Simulation summary

LiCoVF6 in P42nm
functional: r2SCAN+U
cell volume per atom: 11 Å³ per atom

CrRuO4 in P-42_1m, #113
functional: r2SCAN+U
formation energy per atom: -1.7 eV/atom

Na4AgWO6 in C2/m
functional: r²SCAN
magnetic moment: 0.0 μB/atom

Pb2ZnF6 in Fmm2, #42
functional: HSE06
magnetic moment: 0.0 μB/atom

YNiSi2 in Cmcm, #63
functional: PBEsol
formation energy per atom: -0.9 eV/atom

CsMo2O3(PO4)2 in P21/c
functional: r2SCAN+U
max. atomic moment: 0.44 μ_B
Js: 0.00 T
energy of the lowest non-ferromagnetic order relative to the ferromagnetic state: -4 meV per magnetic atom

LiPbIrF6 in P312, #149
functional: HSE06
calculated band gap Eg: 3.8 eV

Cs3BiBr6 in I4/m, #87
functional: r2SCAN+rVV10
calculated band gap Eg: 4.0 eV

Na3Fe4O8 in P1
functional: r2SCAN+rVV10
formation energy per atom: -1.7 eV/atom

BiTeI in Pnma, #62
functional: r2SCAN+D3
formation energy per atom: -0.4 eV/atom
measured: BiTeI (P3m1): formation enthalpy -82.58 kJ/mol (298 K, EMF data of Aliev and Babanly 2008)

BaSbO3 in Fm-3m, gap: HSE06, wavelength: 589, thickness: 500
functional: r2SCAN with independent particles and HSE06's gap
high-frequency dielectric constant ε∞ in the independent-particle approximation: 5.58

Sr(OH)F in Pnma, #62
functional: r2SCAN+rVV10
magnetic moment: 0.0 μB/atom